BaGe3 (P63/mmc, hexagonal) was studied in DFT (r2SCAN) (remark: doubtful: it includes the strain energy of another functional's geometry), where its formation energy per atom equals -0.34 eV atom⁻¹.
In the lab, Cu3Sn (Pmmn) shows a formation enthalpy of -32.8 kJ/mol (orthorhombic Cu3Ti type). Within DFT-PBE, Cu3Ti-type Cu3Sn (remark: doubtful: it includes the strain energy of another functional's geometry) is found to have a formation energy per atom of 0.04 eV atom⁻¹.
Within DFT (r2SCAN), TiNbN2 (Pmm2, orthorhombic) is found to have a formation energy per atom of -1.47 eV atom⁻¹.
Hf4Ti4C5 (C2/m) was studied in DFT (r2SCAN), where its formation energy per atom equals -0.88 eV atom⁻¹.
Measurements on MoTe2 (P21/m) find a formation enthalpy of -84 kJ/mol, or -0.2902 eV/atom (powder, 298.15 K, quoted from O'Hare and Hope). Within DFT (LDA), molybdenum ditelluride (P21/m, monoclinic) (remark: doubtful: it includes the strain energy of another functional's geometry) is found to have a formation energy per atom of -0.27 eV atom⁻¹.
Mg3ZnCd2Te6 (Cm, monoclinic) was studied in WC, where its formation energy per atom equals -0.56 eV atom⁻¹.
Within rev-vdW-DF2, a 2D form of Pb3Si2C3 (P3m1, trigonal) (number of layers: 1) is found to have a formation energy per atom of 0.57 eV atom⁻¹.
K6Si2O7 (P21/c) was studied in DFT-PBEsol, where its formation energy per atom equals -2.22 eV atom⁻¹.